crystal & space group & method & result & expt. \\
\hline
WC-type TaC & - & GGA-PBEsol & density 14.16 g/cm³; mean distance to the nearest neighbour 2.256 Å; lattice constant a 3.024 Å; lattice constant c 2.856 Å; mean distance from the Ta site to its 6 nearest neighbours 2.256 Å & TaC (fcc, Fm-3m): density 14.48 g/cm³ \\
Co-Cu-Al compound CoCu$_2$Al$_2$ & Imm2 & GGA-PBE & density 6.269 g/cm³; mean distance to the nearest neighbour 2.478 Å; lattice constant a 2.797 Å; lattice constant b 3.454 Å; lattice constant c 13.16 Å; mean distance from the Cu site to its 12 nearest neighbours 2.628 Å & - \\
TlSbO3 & R-3 & GGA-PBE & density 5.925 g/cm³; mean distance to the nearest neighbour 2.137 Å; lattice constant a 5.409 Å; mean distance from the Tl site to its 3 nearest neighbours 2.571 Å & a = 5.315, c = 21.514 Å (powder, X-ray diffraction) \\
AlB4P5 & R3m & GGA-PBEsol & density 2.869 g/cm³; mean distance to the nearest neighbour 1.993 Å; lattice constant a 3.286 Å; lattice constant c 41.78 Å; mean distance from the P site to its first shell of neighbours 1.991 Å & - \\